Calculated properties

## elpasolite Cs2NaYBr6 (space group Fm-3m)
G0W0@r²SCAN results
minimum over k of E_c(k) − E_v(k) in r2SCAN-based G0W0: 7.19 eV
G₀W₀/r²SCAN gap difference E_g(direct) − E_g(fundamental): 0.00 eV

## RbTlSe2 (space group I4/mcm), start: r²SCAN
G0W0@r²SCAN results
minimum over k of E_c(k) − E_v(k) in r2SCAN-based G0W0: 2.33 eV
G₀W₀/r²SCAN gap difference E_g(direct) − E_g(fundamental): 0.03 eV

## RbGaSe2 (space group I-42d), start: r²SCAN
G0W0@r²SCAN results
minimum over k of E_c(k) − E_v(k) in r2SCAN-based G0W0: 3.21 eV
G₀W₀/r²SCAN gap difference E_g(direct) − E_g(fundamental): 0.00 eV

## carobbiite (KF), start: r²SCAN
G0W0@r²SCAN results
minimum over k of E_c(k) − E_v(k) in r2SCAN-based G0W0: 10.78 eV
G₀W₀/r²SCAN gap difference E_g(direct) − E_g(fundamental): 0.00 eV
experiment: band gap 10.9 eV